Simulation summary

DFT (PBEsol) gives gillespite-type CrSrSi4O10 a density of 3.157 g/cm³, a mean distance to the nearest neighbour of 1.690 Å, a lattice constant a of 7.441 Å, a lattice constant c of 15.65 Å and a mean distance from the Sr site to its 4 nearest neighbours of 2.507 Å. Measurements on CrSrSi4O10 (P4/ncc) find a = 7.456, c = 15.541 Å (single crystal, single-crystal X-ray diffraction).